Calculated properties

Within GGA-PBEsol, 15R-carborundum is found to have a mean atomic volume of 10.4 Å3/atom. In experiments on SiC (P3m1), the volume is 10.34 Å³/atom (diffraction).
BiTe (bismuth monotelluride) in P6_3/mmc was studied in mTASK (remark: doubtful), where its average DOS within approximately ±0.2 eV of the Fermi level equals 0.557 states/eV per atom.
TaNbInC in P-3m1 was studied in GGA-PBEsol, where its average DOS within approximately ±0.2 eV of the Fermi level equals 0.420 states/eV per atom, its shear modulus (VRH average) equals 109.2 GPa, its aggregate Young's modulus Y (VRH) equals 272.4 GPa, its single-crystal elastic constant C11 equals 321.3 GPa, its single-crystal elastic constant C12 equals 88.34 GPa and its single-crystal elastic constant C13 equals 125.7 GPa.
Within GGA-PBEsol, ZrRuMnAl in F-43m is found to have an elastic Debye temperature θD of 437.9 K.
Within GGA-PBEsol, SrCo2Ga5 in Immm is found to have an elastic Debye temperature θD of 321.6 K.
Within r²SCAN, MoAl5 in R-3c is found to have an average DOS within approximately ±0.4 eV of the Fermi level of 0.258 states/eV per atom and a ΔE relative to P321 of 3.00 meV per atom.
La2NiLiSi4 in Amm2 was studied in r²SCAN, where its mean atomic volume equals 18.7 Å3/atom.
Within HSE, Ga2AlPAs2 in P3m1 is found to have a computed band gap of 1.94 eV.
A 2D sheet of ordered WSSe0.5Te0.5 was studied in DFT-LDA (remark: doubtful), where its E_vac − E_CBM equals 4.00 eV.
BP in P42/mnm was studied in TPSS, where its effective mass of electrons equals 0.35 m₀. Experimentally, BP (zincblende, F-43m) has an electron mass of 0.67 m_e (300 K).
NaLiWO4 in I-4 was studied in GGA-PBEsol, where its heat of formation equals -2.16 eV/atom.
Within B3LYP, SnGaBO4 in Pnma is found to have a computed minimum direct band gap of 4.592 eV.
Within evGW@r²SCAN, AlTiTaO6 in P4_2nm is found to have a computed band gap of 4.58 eV.
C20H10N4S2 in P-1 (under an applied pressure of 2 GPa) was studied in rVV10, where its frequency of the lowest Γ-point optical mode (negative values denote imaginary frequencies) equals 26.51 cm^-1.
Zr4TiC4 in I4/m was studied in WC, where its average DOS within approximately ±0.2 eV of the Fermi level equals 0.302 states/eV per atom.
AuCu5 in Pmmn was studied in r²SCAN, where its calculated density equals 11.33 g/cm3, its mean NN distance equals 2.543 Å, its unit-cell parameter a equals 3.655 Å, its unit cell dimension b equals 7.857 Å, its c equals 5.254 Å and its average nearest-neighbor distance at the 12-coordinate Cu site equals 2.606 Å.
Within MS-B86bl, B1 tantalum(IV) carbide ((111)-plane biaxial strain: -3.6%, cell clamped out of plane) is found to have a computed band gap of 0.00 eV.
BaZn2Si in P6_3/mmc was studied in PET-MAD-S 1.6 (machine-learned potential), where its shear modulus (VRH average) equals 26.31 GPa, its aggregate Young's modulus Y (VRH) equals 67.02 GPa, its single-crystal elastic constant C11 equals 84.31 GPa, its single-crystal elastic constant C12 equals 40.05 GPa, its single-crystal elastic constant C13 equals 32.49 GPa and its single-crystal elastic constant C33 equals 69.25 GPa.
UPSe in P4/nmm (+0.8% uniaxial strain parallel to [001]) was studied in r²SCAN, where its average DOS within approximately ±0.2 eV of the Fermi level equals 0.852 states/eV per atom, its degree of spin polarisation around EF equals 84.78 %, its largest on-site spin moment equals 2.423 μB, its strain energy per atom equals 0.256 meV per atom and its σ_uniaxial (tensile > 0) equals 0.660 GPa. In experiments on unstrained UPSe (P4/nmm), the ordered moment is 1.35 μB (for U, 4 K, neutron powder diffraction).
B5PAs3Sb in R3m (biaxially strained by +3% in the (10-10) plane) was studied in HSE, where its computed band gap equals 0.72 eV.
Sc3Sb2Te in P63/mmc was studied in r²SCAN, where its heat of formation equals -1.24 eV/atom.
Within vdW-DF-C09, SrO2 (strontium dioxide) in Pa-3 is found to have a mean atomic volume of 15.7 Å3/atom. Experimentally, SrO2 (I4/mmm) has a volume of 13.76 Å³/atom (diffraction).
Within rSCAN, V2Ti2O7 in Fd-3m is found to have a largest on-site spin moment of 1.934 μB.
Within SCAN, BeK2F4 in I-42m is found to have an effective mass of electrons of 0.63 m₀.
Within GGA-PBEsol, ordered LiTaSe0.5Te1.5 in P3m1 (under an applied pressure of 1 GPa) is found to have a mean atomic volume of 20.5 Å3/atom.
ZrPtPb in F-43m was studied in GGA-PBEsol, where its bulk elastic modulus equals 136 GPa.
Within MS1, GdKS2 in R-3m is found to have a magnetic moment per atom of 1.75 μB per atom.
MnTiCl6 in R-3 (+3.38% shear deformation between [11-20] and [0001]) was studied in PBEsol+SOC, where its computed band gap equals 1.06 eV.
InS (indium(II) sulfide) in Pnnm was studied in r²SCAN, where its mean atomic volume equals 24.8 Å3/atom. In the lab, InS (Pnnm) shows a volume of 23.29 Å³/atom (diffraction).
Zr2VAg in P4/mmm was studied in r²SCAN, where its average DOS within approximately ±0.2 eV of the Fermi level equals 1.053 states/eV per atom and its average Fermi velocity equals 2.932 10⁵ m/s.
Sr2Ni3O5 in Immm was studied in PBEsol+DMFT, where its computed band gap equals 1.50 eV.
C12H4F4Cl2Se2 in P-1 was studied in HSE06+D3, where its unit-cell parameter a equals 6.100 Å, its unit cell dimension b equals 7.406 Å, its c equals 7.998 Å, its calculated density equals 2.235 g/cm3, its mean NN distance equals 1.336 Å and its d_min(C–first shell) equals 1.082 Å.